Calculated properties

We ran GGA-PBEsol on CaF2-type cobalt disilicide (-0.75% strain applied along the [001] axis) and found that its electron-phonon resistivity at 300 K is 9 μΩ·cm. As measured, unstrained CoSi2 (Fm-3m) has a resistivity of 15 μΩ cm (single crystal, 298 K, high residual resistivity from defects).
We ran r²SCAN on cubic zirconium mononitride and found that its electron-phonon resistivity at 300 K is 15 μΩ·cm. In the lab, ZrN (Fm-3m) shows a resistivity of 21 μΩ cm (fcc).
We ran GGA-PBEsol on trigonal HfMoSi (space group P3m1) and found that its electron-phonon resistivity at 300 K is 43 μΩ·cm.
When shandite-type Ni₃S₂Sn₂ is calculated with GGA-PBEsol, the electron-phonon resistivity at 300 K is 43 μΩ·cm. Measurements on it find a resistivity of 40 μΩ cm (polycrystal, 98% dense, 300 K, Linseis LSR3-800).
When hexagonal Ni₃C (nickel carbide) (space group P6₃22) is calculated with GGA-PBEsol, the electron-phonon resistivity at 300 K is 15 μΩ·cm.
We ran GGA-PBEsol on AuIn2 (space group Fm-3m) (+3% biaxial strain in the (111) plane) (remark: doubtful) and found that its electron-phonon resistivity at 300 K is 8 μΩ·cm. In experiments on unstrained AuIn2 (Fm-3m), the resistivity is 6.3 μΩ cm (273 K).
When alpha-titanium (-3.6% (0001) biaxial strain) is calculated with r²SCAN, the electron-phonon resistivity at 300 K is 45 μΩ·cm. Measurements on unstrained Ti (P63/mmc) find a resistivity of 42 μΩ cm (293 K, handbook value).
When tetragonal GaRu₂Ti (space group P4/mmm) (constrained to the TiRu₂Al lattice) is calculated with GGA-PBEsol, the electron-phonon resistivity at 300 K is 13 μΩ·cm.
We ran r²SCAN on LuH2 (space group Fm-3m) (on the lattice of ScH2) and found that its electron-phonon resistivity at 300 K is 11 μΩ·cm. As measured, unstrained LuH2 (cubic fluorite, Fm-3m) has a resistivity of 9.3 μΩ cm (295 K, four-probe resistivity).
When Pd (space group Fm-3m) (at 4 GPa) is calculated with r²SCAN, the electron-phonon resistivity at 300 K is 9 μΩ·cm. Experimentally, Pd (Fm-3m) at ambient pressure has a resistivity of 10.8 μΩ cm (bulk value).
We ran r²SCAN on Ag (elemental silver) (-2% (001) biaxial strain) and found that its electron-phonon resistivity at 300 K is 2 μΩ·cm. Measurements on unstrained Ag (Fm-3m) find a resistivity of 1.59 μΩ cm (bulk).
When trigonal AgCuIrRu (space group P3m1) is calculated with GGA-PBEsol, the electron-phonon resistivity at 300 K is 13 μΩ·cm.
When trigonal Al₃CoCu (space group P3m1) is calculated with GGA-PBEsol, the electron-phonon resistivity at 300 K is 7 μΩ·cm.
We ran GGA-PBEsol on tetragonal Rh₂Si₂Y (space group I4/mmm) and found that its electron-phonon resistivity at 300 K is 17 μΩ·cm.
We ran GGA-PBEsol on tetragonal Ni₂Si₂Y (space group I4/mmm) and found that its electron-phonon resistivity at 300 K is 17 μΩ·cm.
When Ir (iridium) (+3.6% strain applied along the [001] axis) is calculated with r²SCAN, the electron-phonon resistivity at 300 K is 6 μΩ·cm. Experimentally, unstrained Ir (Fm-3m) has a resistivity of 4.71 μΩ cm (wrought metal).
We ran GGA-PBEsol on tetragonal C₂TaTi (space group P4/nmm) (SL with (m, n) = (2, 2)) and found that its electron-phonon resistivity at 300 K is 16 μΩ·cm.
We ran GGA-PBEsol on hexagonal HfMo₃N₄ (space group P6̄m2) and found that its electron-phonon resistivity at 300 K is 64 μΩ·cm.
When cubic ReO3 (space group Pm-3m) (-0.75% uniaxial strain along [110]) is calculated with GGA-PBEsol, the electron-phonon resistivity at 300 K is 5 μΩ·cm. In experiments on unstrained ReO3 (Pm-3m), the resistivity is 10 μΩ cm (300 K).
When rock-salt scandium antimonide is calculated with GGA-PBEsol, the electron-phonon resistivity at 300 K is 15 μΩ·cm.
When trigonal Al₂Ge₂Sr (space group P3̄m1) (constrained to the CaAl₂Ge₂ lattice) is calculated with GGA-PBEsol, the electron-phonon resistivity at 300 K is 44 μΩ·cm.
We ran GGA-PBEsol on tetragonal C₂HfZr (space group P4/mmm) (constrained to the ZrTaC₂ lattice) and found that its electron-phonon resistivity at 300 K is 12 μΩ·cm.
When orthorhombic Ge₂HfSi₂Ti (space group F222) is calculated with GGA-PBEsol, the electron-phonon resistivity at 300 K is 14 μΩ·cm.
We ran GGA-PBEsol on breithauptite (NiSb) (space group P63/mmc) and found that its electron-phonon resistivity at 300 K is 9 μΩ·cm.